DFT results

At the DFT-PBEsol level, LaSi3 [Pm-3m] shows an energy of formation of -0.26 eV per atom.
At the hybrid DFT (HSE06) level, Ag2GeS3 [Cc] shows a calculated band gap of 1.58 eV. Experimentally, Ag2GeS3 (Cmc21) has an optical gap of 2.04 eV (extrapolated as for an indirect gap, at an unstated temperature, by diffuse reflectance, on a polycrystalline sample).
At the DFT (r2SCAN) level, Al5CoTi2 [P4/mmm, No. 123] (remark: doubtful; without LO-TO splitting) shows a top optical phonon of 394 cm⁻¹.
According to r2SCAN+D3(BJ), VW3Se7Te [P3m1] has a density of states within about 0.4 eV of the Fermi level of 0.088 states/eV per atom, a spin polarisation near the Fermi level of -33.40 % and a largest spin moment on one atom of 1.024 μB.
According to DFT-PBEsol, YScAsSb [R3m, No. 160] (remark: without LO-TO splitting) has a top optical phonon of 242 cm⁻¹.
At the DD-RSH-CAM level, double perovskite InNaCs2Br6 shows a calculated smallest direct gap of 4.524 eV.
According to DFT-PBEsol, TiSiGe [Fdd2] (+2% uniaxial strain along [100]) has a density of states within about 0.2 eV of the Fermi level of 0.357 states/eV per atom and a uniaxial stress, positive in tension of 4.830 GPa.
According to DFT (r2SCAN), Pt5Pd [C2/m, No. 12] (P = 2.5 GPa) has a longest distance from Pt to its first shell of neighbours of 2.803 Å and a change in volume of -0.944 %.
According to DFT (r2SCAN), TiZrBa2N4 [P4mm, No. 99] has a volume of 17.1 Å³ per atom.
According to hybrid DFT (HSE06), Th2NAsO [Cm, No. 8] has a volume of 19.8 Å³ per atom.
At the DFT (r2SCAN) level, NiSc3 [Cmcm, No. 63] (biaxial ε∥ = -4.5%, (001) plane) shows a longest distance from Sc to its first shell of neighbours of 2.577 Å and a strain normal to the (001) plane of 4.427 %.
At the DFT-PBEsol level, CoTi4Se8 [C2/m, No. 12] shows an energy of formation of -1.07 eV per atom.
According to rev-vdW-DF2, SeOH2 [Pca21, No. 29] has a volume of 12.2 Å³ per atom.
At the PBEsol+DMFT level, HfV2N [Cmc21] (on the lattice of HfTi2N) shows a largest lasting moment of a d shell in the paramagnet of 0.942 μB, a largest instantaneous moment of a d shell of 2.140 μB and a mass enhancement of the quasiparticles of 1.768.
According to rVV10, ZrPtS4 [P2/m] (+1% uniaxial strain along [001], other dimensions held) has an energy relative to the unstrained cell of 0.618 meV/atom and a uniaxial stress, positive in tension of 0.928 GPa.
According to SevenNet-l3i5 (machine-learned potential), Cd4Ni2Pt [R-3m, No. 166] has an energy of formation of 0.09 eV per atom.